Computed values

formula; symmetry; system; theory; cell volume per atom [Å³ per atom]; measured
orthorhombic HfSnO₄; #31; non-spin-polarized; DFT-r2SCAN; 12.3; -
hexagonal Y₃SnN₂; #194; -; r2SCAN+rVV10; 18.5; -
triclinic AgHf₈Zr₇O₃₂; #1; -; DFT-r2SCAN; 11.3; -
Zr5TiN6; C2/m; -; DFT-r2SCAN; 11.7; -
DyCu2Si2; I4/mmm; -; DFT-r2SCAN; 15.5; -
AgCuHgSnS4; I-4; -; DFT-r2SCAN; 22.9; -
monoclinic AgCd₂InS₄; #8; -; DFT-r2SCAN; 25.0; -
Y8Si11N; Imm2; no spin; DFT-r2SCAN; 19.7; -
monoclinic Ta₂₄B₆Te₄₇S; #6; non-spin-polarized; r2SCAN+rVV10; 26.2; -
KPdGa2Ge; C2221; -; r2SCAN+rVV10; 20.2; -
cubic rhodium triarsenide; #204; -; DFT-r2SCAN; 19.2; volume = 18.86 Å³/atom (diffraction)
cubic Sc₄Se₃S; #221; non-spin-polarized; r2SCAN+rVV10; 19.5; -
tetragonal Li₄HfS₄; #121; -; DFT-r2SCAN; 21.9; -
triclinic Y₄PtO₄(PO₄)₃; #1; -; DFT-r2SCAN; 11.8; -
Rb2TiTeO6; Fm-3m; -; DFT-r2SCAN; 12.5; -
rhombohedral MgC₂Se₂O₆F₆; #148; -; HSE06+D3; 14.4; -
Sb10Se3; R-3m; -; HSE06+D3; 27.4; -
Sr3Fe3TaSi2O14; P321; -; DFT-r2SCAN; 13.4; -
LuAg; Pm-3m; -; DFT-r2SCAN; 22.2; -
tetragonal BiAl₂Se₄; #126; -; r2SCAN+rVV10; 27.0; -
tetragonal HoCo₂Si₂; #139; -; DFT-r2SCAN; 14.2; -
rhombohedral Ga₂Ti₅N₃; #166; -; DFT-PBEsol; 12.0; -
Y6Bi17NiO36; P1; -; DFT-r2SCAN; 17.1; -
rhombohedral Cr₈HfMo₇F₄₈; #148; -; r2SCAN+U; 13.1; -
orthorhombic magnesium metastannate; #63; -; DFT-r2SCAN; 10.8; -
YAB (YAl3(BO3)4); R32; -; DFT-r2SCAN; 9.0; volume = 9.03 Å³/atom (diffraction)
Fe19Si12O48; P-1; -; DFT-r2SCAN; 10.9; -
Be2SnGeAs4; I-4; -; DFT-r2SCAN; 21.0; -
cubic CaCF₆; #225; non-spin-polarized; r2SCAN0; 13.3; -
ErAsSe; Pnma; -; DFT-r2SCAN; 21.7; -
cubic Rb₂LiGaF₆; #225; -; DFT-r2SCAN; 13.6; Rb2LiGaF6 (R-3m): volume = 14.17 Å³/atom (diffraction)
monoclinic FeAs₃O₉; #9; -; r2SCAN+U; 13.8; -